Calculated properties

monoclinic Y2InBN4 [Cm]; MACE-MPA-0 (machine-learned potential); atomic volume: 18.0 Å3/atom
cubic vanadium [Im-3m]; DFT (PBE); atomic volume: 13.6 Å3/atom [observed: volume = 13.85 Å³/atom (diffraction)]